First-principles data

formula & symmetry & system & method & cell volume per atom [Å^3/atom] & lab value \\
\hline
copper zinc chromium oxide (CuZnCr$_{4}$O$_{8}$) & I$\bar{4}$m2 & - & PBEsol & 10 & - \\
L12 PdAu3 & Pm-3m & - & RPBE & 18 & - \\
Li2CdNb2O7 & I4/mmm & - & MACE-MPA-0 (machine-learned potential) & 12 & - \\
NiSi2 & Fm-3m & +2.4% uniaxial strain along [001] & LAK & 13 & unstrained NiSi2 (Fm-3m): volume 13.17 Å³/atom (diffraction) \\
intermetallic IrCo & R$\bar{3}$m & -0.8% biaxial strain in the (0001) plane & PBEsol & 12 & - \\
alpha-titanium & - & - & r2SCAN & 17 & volume 17.66 Å³/atom (diffraction) \\
Ga$_{6}$AlP$_{2}$As$_{5}$ & Cm & +1% uniaxial strain along [100] & SevenNet-l3i5 (machine-learned potential) & 23 & - \\
AuGaSSe & R3m & - & PBE & 19 & - \\
Y3Cu2 & P63/m & +2% biaxial strain in the (11-20) plane & PET-OMat-S (machine-learned potential) & 24 & - \\
sodium copper sulfide (NaCuS) & P4/nmm & - & PET-MAD-S 1.6 (machine-learned potential) & 17 & - \\
cadmium magnesium zinc telluride (Cd$_{2}$MgZnTe$_{4}$) & C2 & - & PBE & 34 & - \\
cubic pyrochlore calcium pyrotantalate & - & +0.75% biaxial strain in the (111) plane & CHGNet 0.3.0 (machine-learned potential) & 13 & unstrained Ca2Ta2O7 (Fd-3m): volume 12.67 Å³/atom (diffraction) \\
Mn$_{2}$PBr & R3m & - & LDA & 18 & - \\
Cd$_{2}$SeTe & R$\bar{3}$m & - & PBEsol & 25 & - \\
LaScInBiO$_{6}$ & Pm & - & PBEsol & 15 & - \\
Li2MgZnH6 & Fm-3m & - & PET-OMat-S (machine-learned potential) & 10 & - \\
NiO & P42/mmc & - & revPBE & 10 & NiO (Fm-3m): volume 9.08 Å³/atom (diffraction) \\
Pt3TeSe5 & P31m & +1.5% uniaxial strain along [11-20] & rev-vdW-DF2 & 21 & - \\
tin germanide (SnGe) & F$\bar{4}$3m & - & r2SCAN & 29 & - \\
cadmium metastannate (CdSnO$_{3}$) & R32 & - & CHGNet 0.3.0 (machine-learned potential) & 13 & - \\
WC-type VN & P-6m2 & at 9 GPa & BLYP & 9 & VN (Fm-3m) at ambient pressure: volume 8.82 Å³/atom (293 K, diffraction) \\
molybdenum indium telluride (Mo$_{3}$InTe$_{3}$) & P6$_{3}$/m & -1.5% biaxial strain in the (0001) plane & r2SCAN & 26 & - \\
double perovskite Cs$_{2}$CuBiCl$_{6}$ & - & at 8 GPa & PBE+D3 & 25 & - \\
Ta2O5 & Pmmn & -2% biaxial strain in the (100) plane & CHGNet 0.3.0+D3(BJ) (machine-learned potential) & 14 & unstrained Ta2O5 (Pmmm): volume 12.73 Å³/atom (diffraction) \\